Simulation summary

Ga1 In2 La3 Pt3 (Amm2, #38) by PET-MAD-S 1.6 (machine-learned potential) → transverse sound velocity v_t of the polycrystalline aggregate 1.846 km s⁻¹, θ_D from the mean sound velocity 215.5 K
C1 Hf2 O1 (R-3m, #166), Ta incorporated on the Hf sublattice, 1 in every 14 substituted by DFT (PBE) → electronic density of states near the Fermi level (within about 0.4 eV) 0.280 states/eV per atom
delta-gallium monoselenide, free-standing 2D crystal, 3-layer-thick film by PBE+D3(BJ) → nearest-neighbor distance averaged over all atoms 2.461 angstrom, vertical height h between the lowest and highest atoms 20.72 angstrom, mean layer spacing 7.956 angstrom
Ge1 N8 Si5 (Pm, #6), neutral Si vacancy (site 3 of 5), 28-atom cell, μ_i = μ_i(pure element) by DFT-LDA (remark: doubtful: it includes the strain energy of another functional's geometry) → energy of formation 11.89 eV
Fe2 Pd1 Pt1 (Pmmm, #47), (110)-oriented surface, slab thickness = 6.5 Å by DFT (PBE) (remark: doubtful: it includes the strain energy of another functional's geometry) → surface energy σ 1.84 J m-2
Mo1 S1 Se7 W3 (P3m1, #156) by PBE0@PBE → computed maximum gap around the Fermi energy 2.001 eV, computed gap between the highest occupied and lowest unoccupied levels 2.001 eV
Ga2 In2 S1 Se3 (P3m1, #156), Ge incorporated on the Ga sublattice (next to 1 In and 3 Se), 1 in every 8, with +1% equibiaxial strain parallel to (0001) in the ordered crystal's frame by DFT-LDA (remark: doubtful: the moment doesn't fit the electron count, so bands are partly filled on this k-mesh) → total spin magnetic moment of the cell 0.555 μ_B, highest spin moment of any atom 0.107 μ_B
1T-SnSSe, free-standing 2D crystal, 1-layer by PBE0@PBE (remark: doubtful) → electron affinity χ 4.81 eV
Al3 B1 Ga2 N12 Sc6 (P31m, #157) by DFT (PBEsol) → mass density 3.865 g/cm3, nearest-neighbor distance averaged over all atoms 1.894 angstrom, lattice parameter along the a axis 5.650 angstrom, length of lattice vector c 10.40 angstrom, average distance d_avg from Ga to the 4 nearest atoms 2.049 angstrom, average distance d_avg from B to the 4 nearest atoms 1.672 angstrom
gallium mononitride, neutral Li interstitial, in-plane strain: +4.5% biaxial, plane: (0001), cell size: 36 atoms, μ_N at the N-rich limit by PET-OMat-S (machine-learned potential) → energy of formation 0.51 eV
Ba1 Pb3 (R-3m, #166) by DFT (r2SCAN) → ΔE_f -0.50 eV/atom [measured: formation enthalpy -176 kJ/mol, or -0.456 eV/atom]
Ge4 Si1 (P-1, #2), neutral Si-on-Ge antisite (site 4 of 4), 30-atom supercell by B3LYP → computed maximum gap around the Fermi energy 1.403 eV, computed gap between the highest occupied and lowest unoccupied levels 1.403 eV [measured: undoped Ge0.8Si0.2 (diamond, random alloy, Fd-3m): band gap 0.85 eV (300 K)]
S4 Se2 W3 (Cm, #8), free-standing 2D crystal, 2-layer-thick film by PBE+D3(BJ) → nearest-neighbor distance averaged over all atoms 2.435 angstrom, vertical height h between the lowest and highest atoms 9.525 angstrom, mean layer spacing 6.219 angstrom
Cd4 S3 Te1 (R-3m, #166), In incorporated on the Cd sublattice (next to 6 S), 1 in every 16 substituted by MACE-MPA-0 (machine-learned potential) → energy of substitution 0.05 eV
As1 In5 P2 Sb2 (R3m, #160), (11-20)-oriented surface, slab thickness = 8.7 Å by DFT (r2SCAN) → computed min. direct gap 1.180 eV
calcium pyrotantalate (Fd-3m, #227) by DFT (PBEsol) → lattice parameter along the a axis 10.42 angstrom, mass density 6.499 g/cm3, nearest-neighbor distance averaged over all atoms 2.051 angstrom, average distance d_avg from Ca to the 2 nearest atoms 2.257 angstrom [measured: a = 10.42 Å (pyrochlore)]
Al2 Fe1 Ni1 (Fm-3m, #225) by DFT (r2SCAN) → electronic density of states near the Fermi level (within about 0.4 eV) 0.509 states/eV per atom, spin polarisation in the vicinity of the Fermi level 15.28 %, highest spin moment of any atom 0.949 μ_B
molybdic anhydride-II (P21/m, #11), free-standing 2D crystal, 1-layer by HSE06@PBE → computed min. direct gap 4.151 eV [measured: MoO3 (orthorhombic alpha-MoO3, Pnma): smallest direct gap 3.2 eV (nanostructure, diffuse reflectance spectroscopy)]
δ-WN (P-6m2), (11-20) surface, 5.7 Å film by DFT (PBE) → surface energy σ 1.67 J m-2
cadmium(II) telluride by hybrid DFT (HSE06) → computed min. direct gap 1.659 eV [measured: band gap 1.4 eV (p-type electrode)]
Hf1 Se6 Sn1 Zr1 (P3m1, #156), As incorporated on the Se sublattice (site 1 of 6), 1 in every 24 substituted by DFT (r2SCAN) → computed maximum gap around the Fermi energy 0.207 eV, computed gap between the highest occupied and lowest unoccupied levels 0.000 eV
Al3 In5 Te8 (C2, #5) by PET-OMat-S (machine-learned potential) → θ_D from the mean sound velocity 158.1 K
In3AlP2As2 (Cm) by DFT (PBEsol) → average volume per atom 25.2 Å3/atom
La1 Nb2 O8 Sc1 (I-4, #82), neutral Cu interstitial, 24-atom supercell by DFT (PBEsol) → total spin magnetic moment of the cell 0.951 μ_B, highest spin moment of any atom 0.193 μ_B
Hf1 N1 Ti1 (Pmn21, #31), (100)-oriented surface, slab thickness = 6.3 Å by DFT (PBE) → E_vac − E_F 3.26 eV
Cd1 Hg1 Se2 (P3m1, #156), (11-20)-oriented surface, slab thickness = 4.3 Å by DFT (PBEsol) → ionization potential 5.64 eV
Ni2 Pd1 (Immm, #71), (010)-oriented surface, slab thickness = 8.8 Å by DFT (PBEsol) → computed energy gap 0.00 eV
Ni1 Pd1 Si1 (P-62m, #189), (10-10)-oriented surface, slab thickness = 21.2 Å by DFT (PBE) → computed energy gap 0.00 eV
ScInS3 (Cm) by DFT-LDA → computed min. direct gap 0.950 eV
orthorhombic thallium monoiodide, free-standing 2D crystal, 3-layer-thick film by DFT-LDA → electron affinity χ 3.16 eV [measured: TlI (Cmcm): electron affinity 3 eV (p-type)]
O8 Si1 Sn2 Ti1 (C2/m, #12) by DFT (PBEsol) (remark: doubtful) → average electron effective mass 1.70 m0
Hf1 N2 W1 (P-6, #174) by PET-OMat-S (machine-learned potential) → elastic stiffness constant C44 162.6 GPa, Poisson's ratio from the Hill-averaged bulk and shear moduli 0.274, polycrystalline longitudinal sound velocity 5.917 km s⁻¹, transverse sound velocity v_t of the polycrystalline aggregate 3.300 km s⁻¹, θ_D from the mean sound velocity 481.1 K